Simulation summary

At the r²SCAN level, RbCaH3 (Pm-3m) shows a cell volume per atom of 18.4 Å³ per atom. Measurements on it find a volume of 18.80 Å³/atom (diffraction).
According to r²SCAN+rVV10, CsKCa2Sb2 (#99) has a per-axis rms displacement of Cs atoms from equilibrium at 298 K of 0.169 Å, a per-axis rms displacement of K atoms from equilibrium at 298 K of 0.228 Å, a per-axis rms displacement of Ca atoms from equilibrium at 298 K of 0.129 Å and a per-axis rms displacement of Sb atoms from equilibrium at 298 K of 0.129 Å.
At the r²SCAN level, Sr3ZnIn (#63) shows an electron–phonon mass-enhancement parameter λ of 0.33, a relative contribution of the three lowest phonon branches to λ of 26 %, a superconducting critical temperature Tc of 0.00 K, a Tc (anisotropic) of 0.00 K, a Sommerfeld constant γ including the electron-phonon factor (1 + λ) of 9.9 mJ/(K² mol of formula units) and a spin-summed density of states at the Fermi energy of 0.63 per eV per atom.
At the r²SCAN level, SrCaO2 (#141) shows a Fröhlich polaron constant α of conduction electrons of 2.70, an electron polaron binding energy Ep of 167 meV, a polaron-renormalized electron effective mass of 1.0 m0, a Fröhlich coupling constant α for holes of 4.83, a polaron binding energy for holes of 310 meV and an effective mass of the hole polaron of 8.8 m0.
According to r²SCAN, Cd2GeSiP4 (#82) has a longitudinal e_max of 0.11 C/m2, a maximum longitudinal piezoelectric strain constant of 1.0 pC/N, a largest shear piezoelectric strain coefficient of 3.0 pC/N, an unsigned hydrostatic piezo coefficient dh of 0.0 pC/N, a largest longitudinal open-circuit electric field per unit uniaxial stress of 9.2 mV m/N and a max. coupling kt² of 0.1 %.
According to r²SCAN + SOC, holes in Rb2Sn2O3 (#166) has a thermoelectric power at 600 K and a carrier density of 1e+18 cm⁻³ of 416 μV/K, a thermoelectric power at 600 K and a carrier density of 1e+19 cm⁻³ of 226 μV/K and a thermoelectric power at 600 K and a carrier density of 1e+20 cm⁻³ of 83 μV/K.
According to r²SCAN, Ba3ZnSb2O9 (#164) (at 600 kelvin) has a median mean free path of heat carriers of 11 nm, a thermal-conductivity-weighted median phonon group velocity of 3.0 km/s and a median relaxation time of heat-carrying phonons of 3.4 ps.
At the r²SCAN level, Zn3BeO4 (#121) (at 300 kelvin) shows a phonon thermal conductivity in the a direction inside one 100 nm grain of 11 W/(m·K), a lattice thermal conductivity κL of an individual 100 nm crystallite along the b axis of 11 W/(m·K) and a c-axis κph within one 100 nm crystallite of 9.4 W/(m·K).